PBEsol run on AlN₅Sc₄ (R-3m), uniaxial [0001] strain of +1.2% finished: a = 3.107 angstrom, lattice parameter c = 38.41 angstrom, D_calc = 4.295 g/cc, average distance from each atom to its closest neighbor = 2.194 angstrom, shortest N–neighbor distance in the first coordination shell = 2.123 angstrom, distance from N to its farthest first-shell neighbor = 2.226 angstrom
r2SCAN run on CsCl-type MgY finished: a = 3.812 angstrom, D_calc = 3.393 g/cc, average distance from each atom to its closest neighbor = 3.301 angstrom; vs experiment: a = 3.796 Å (experiment quoted from Pearson's Handbook)
r2SCAN run on TiTaC2 (C2/m), +1.5% uniaxial strain along [001] finished: a = 10.31 angstrom, unit cell dimension b = 3.110 angstrom, lattice parameter c = 5.473 angstrom, D_calc = 9.732 g/cc, average distance from each atom to its closest neighbor = 2.188 angstrom, shortest C–neighbor distance in the first coordination shell = 2.184 angstrom
PBE+U run on F₇K₃Mn₂O₂ (C2/c) finished: a = 5.902 angstrom, unit cell dimension b = 10.05 angstrom, lattice parameter c = 14.74 angstrom, ∠(a, c) of the conventional cell = 91.30 °
PBE run on PrHg2 (P6/mmm) (remark: not the ground state) finished: a = 5.141 angstrom, lattice parameter c = 3.376 angstrom, D_calc = 11.65 g/cc, average distance from each atom to its closest neighbor = 3.104 angstrom, shortest Pr–neighbor distance in the first coordination shell = 3.376 angstrom, distance from Pr to its farthest first-shell neighbor = 3.415 angstrom
PBEsol run on Cd₂CsKN₄Y₂ (I-42m), -0.8% biaxial strain parallel to (001) finished: a = 5.850 angstrom, lattice parameter c = 13.30 angstrom, D_calc = 4.600 g/cc, average distance from each atom to its closest neighbor = 2.434 angstrom, shortest K–neighbor distance in the first coordination shell = 3.093 angstrom, distance from K to its farthest first-shell neighbor = 3.257 angstrom
PBEsol run on O₅SnW (Amm2), -1% biaxial strain parallel to (010) finished: a = 3.770 angstrom, unit cell dimension b = 3.816 angstrom, lattice parameter c = 13.42 angstrom, D_calc = 6.582 g/cc, average distance from each atom to its closest neighbor = 1.889 angstrom, shortest O–neighbor distance in the first coordination shell = 1.768 angstrom
r2SCAN run on AlHfLuO₅ (Amm2) finished: a = 10.44 angstrom, unit cell dimension b = 3.850 angstrom, lattice parameter c = 10.33 angstrom, D_calc = 7.368 g/cc, average distance from each atom to its closest neighbor = 1.977 angstrom, shortest O–neighbor distance in the first coordination shell = 1.846 angstrom
LDA run on N-phase sodium niobate finished: a = 5.417 angstrom, lattice parameter c = 13.58 angstrom, D_calc = 4.731 g/cc, average distance from each atom to its closest neighbor = 1.980 angstrom; vs experiment: a = 5.486, c = 13.73 Å (84 K, diffraction); NaNbO3 (orthorhombic, Pbcm): density = 4.55 g/cm³
r2SCAN run on Ba₂O₉SrTi₃ (Cmmm) finished: a = 5.618 angstrom, unit cell dimension b = 16.84 angstrom, lattice parameter c = 3.969 angstrom, D_calc = 5.749 g/cc, average distance from each atom to its closest neighbor = 2.142 angstrom, shortest Ti–neighbor distance in the first coordination shell = 1.971 angstrom
PBE run on AlGaIn₂O₆ (P-6m2), external pressure of 9 GPa finished: a = 3.279 angstrom, lattice parameter c = 11.93 angstrom, D_calc = 6.314 g/cc, average distance from each atom to its closest neighbor = 1.953 angstrom, shortest O–neighbor distance in the first coordination shell = 1.858 angstrom, distance from O to its farthest first-shell neighbor = 2.175 angstrom
PBE run on ReRu₂Si₂Y (Cmmm), uniaxial [100] strain of -2% finished: a = 5.468 angstrom, unit cell dimension b = 9.372 angstrom, lattice parameter c = 3.802 angstrom, D_calc = 9.093 g/cc, average distance from each atom to its closest neighbor = 2.562 angstrom, shortest Re–neighbor distance in the first coordination shell = 2.495 angstrom